DFT results

Within WC, the palladium cobalt silicide PdCoSi4 (P4/mmm) is found to have a N(E) within ~0.2 eV of EF of 0.206 states/eV per atom.
Within HSE06@PBE, the strontium zirconium lead oxide Sr2ZrPbO6 (P4/mmm) is found to have a calculated band gap Eg of 3.06 eV.
Within HSE, FeYAsS (P4/nmm) (FM state) is found to have a largest atomic spin magnetic moment of 2.807 μ_B.
Within PET-OMat-S+D3(BJ) (machine-learned potential), In4Te2SeS (P3m1) is found to have an atomic volume of 31.5 Å³ per atom.
cadmium metaarsenate (CdAs2O6) (P-31m) (+3% (0001) biaxial strain, out-of-plane dimension fixed) was studied in PET-OMAD-S (machine-learned potential), where its E_strain equals 26.50 meV/atom and its avg. in-plane stress (+ = tension) equals 11.73 GPa.
NbWSSe3 (P3m1) (+2% biaxial strain in the (0001) plane, other dimensions held) was studied in GGA-PBE, where its N(E) within ~0.2 eV of EF equals 0.504 states/eV per atom.
wurtzite cadmium telluride was studied in GGA-PBE, where its calculated band gap Eg equals 0.61 eV. In experiments on CdTe (P63mc), the band gap is 1.47 eV (film, UV-Vis absorption).
Sn4GeSi7 (Pm) was studied in GGA-PBEsol, where its atomic volume equals 24.5 Å³ per atom.
intermetallic Li2ScTa (Pmm2) was studied in DFT-LDA, where its atomic volume equals 17.8 Å³ per atom.
Within HSE06@PBE, Mg2SnSiN4 (I-4) (+2% (001) biaxial strain, out-of-plane dimension fixed) is found to have a calculated band gap Eg of 3.11 eV.
Within GGA-PBEsol, intermetallic SnBi (I-4m2) (+3.6% isotropic strain within the (100) plane) (remark: without LO-TO splitting) is found to have a top zone-centre optical mode of 85 cm-1.
Within r²SCAN, Cd4SSe2Te (P3m1) is found to have an atomic volume of 29.5 Å³ per atom.